DFT results

TiCrTa2O8 [No. 44] / DFT (PBEsol) / mean atomic volume 10.9 Å³ per atom
Ca2SnO4 [Pbam] / DFT (PBEsol) / mean atomic volume 12.9 Å³ per atom; vs measured: volume 13.02 Å³/atom (diffraction)
TiNbVN3 [No. 5] / PET-OMAD-S (machine-learned potential) / mean atomic volume 9.5 Å³ per atom
Sn4GeS3Te2 [No. 160] / MACE-MPA-0 (machine-learned potential) / mean atomic volume 28.0 Å³ per atom